Benchmark for C2H2O4 (P21/c)

Volume. Calculations give 8.542 Å³/atom with PBEsol+D3, 8.94 Å³/atom with r2SCAN+rVV10, 9.321 Å³/atom with rVV10, 9.723 Å³/atom with HSE06+D3(BJ) and 9.17 Å³/atom with r2SCAN+D4. Measurements give 9.70 Å³/atom (228 K, diffraction) and 9.57 Å³/atom (156 K, diffraction).

Formation energy. Calculations give -1.085 eV/atom with r2SCAN+rVV10 and -1.07 eV/atom with r2SCAN+D4. In the lab it is -827.5 kJ/mol, or -1.072 eV/atom (formation enthalpy, powder, 298.15 K, solution calorimetry).